DFT results

We ran a Pourbaix diagram (r²SCAN, with tabulated energies of ions and oxides) on Ti4TaN4 [I4/m] and found that its dissolved plus gaseous atom fraction on an O- and H-free basis (pH = 0, E = 0 V) is 89 %, its PBR based on oxygen-containing solid products (pH 0, 0 V) is 1.9 and its ΔG_pbx (pH 0, 0 V) is 1.49 eV/atom.